Computed values

crystal; space group; system; experimental value; theory; average volume per atom [Å³ per atom]
W₂B (tungsten hemiboride); I4/mcm; +3% uniaxial strain parallel to [100]; unstrained W2B (I4/mcm): volume = 12.26 Å³/atom (diffraction); PBEsol; 12.3